formula & space group & case & method & remark & volume [Å³/atom] & expt. \\
\hline
La$_6$Zn$_4$AlSn & I4/mmm, No. 139 & - & r2SCAN+SOC & - & 27 & - \\
NaIrS$_2$ & R-3m, No. 166 & - & HISS+SOC & - & 18 & - \\
YCu$_2$Zn$_3$ & P6/mmm, No. 191 & - & r2SCAN & - & 16 & - \\
Ca$_3$InO & Pm-3m, No. 221 & - & PBEsol & - & 22 & - \\
CdHg3S2Te2 & R3m & - & r2SCAN+rVV10 & - & 30 & - \\
Nb$_2$CdCl$_6$ & C2/m, No. 12 & - & r2SCAN+D3(BJ) & - & 21 & - \\
CsLi$_2$TeBr & I4mm, No. 107 & - & r2SCAN-L & - & 31 & - \\
Si & C2/m, No. 12 & - & r2SCAN & - & 21 & Si (Fd-3m): volume = 20.02 Å³/atom (298 K, diffraction) \\
Mg2SSe & R-3m & -1% biaxial strain in the (0001) plane & PBEsol & - & 18 & - \\
AlBP$_2$ & Pmc2$_1$, No. 26 & - & PBEsol & - & 16 & - \\
BeOsGe & I4mm & - & TM & - & 12 & - \\
HfN & P6$_3$/mmc, No. 194 & - & PBEsol & doubtful: two programs disagree under PBEsol & 11 & HfN (Fm-3m): volume = 11.53 Å³/atom (diffraction) \\
KNaZr$_2$O$_6$ & Cm, No. 8 & - & rev-vdW-DF2 & - & 14 & - \\
TaNi$_5$ & P-62m, No. 189 & -1.5% strain applied along the [0001] axis & r2SCAN+SOC & - & 11 & - \\
SiGe & P-6m2 & at 1.5 GPa & PBEsol & - & 21 & - \\
CdTi$_5$ & P-6m2, No. 187 & under 10 GPa pressure & r2SCAN & - & 17 & - \\